DFT results

GGA-PBEsol predicts that rhombohedral NbAu3 [R-3m] has an average volume per atom of 17 Å3/atom.
SevenNet-0 (machine-learned potential) gives monoclinic iron hemiboride [C2/m] an average volume per atom of 9 Å3/atom. As measured, Fe2B (I4/mcm) has a volume of 9.24 Å³/atom (diffraction).
r2SCAN+rVV10 predicts that tetragonal TlInCd2F4Cl2 [I4mm] has an average volume per atom of 21 Å3/atom.
PET-OMat-S+D3(BJ) (machine-learned potential) predicts that rhombohedral NaSnSb [R3m] has an average volume per atom of 30 Å3/atom.
GGA-PBEsol predicts that PtAu3 [Pmm2] has an average volume per atom of 16 Å3/atom.
r²SCAN gives monoclinic K2Li2ZrSe4 [C2/m] an average volume per atom of 24 Å3/atom.
vdW-DF-C09 gives trigonal ordered ZrS1.5Te0.5 [P3m1] an average volume per atom of 23 Å3/atom.
GGA-PBEsol predicts that rhombohedral ZnIn2TiO6 [R3] (uniaxial [0001] strain of -4.5%) has an average volume per atom of 11 Å3/atom.
PET-OMAD-S (machine-learned potential) predicts that monoclinic Nb10SnPb [C2/m] has an average volume per atom of 18 Å3/atom.
r2SCAN+D3(BJ) predicts that AcKSe2 [R-3m] has an average volume per atom of 34 Å3/atom.
PET-OMat-S (machine-learned potential) predicts that BeAg2TiSe4 [I-4] has an average volume per atom of 24 Å3/atom.
GGA-PBEsol predicts that rhombohedral Sc3S2 [R-3m] (uniaxial [0001] strain of +1.2%) has an average volume per atom of 19 Å3/atom.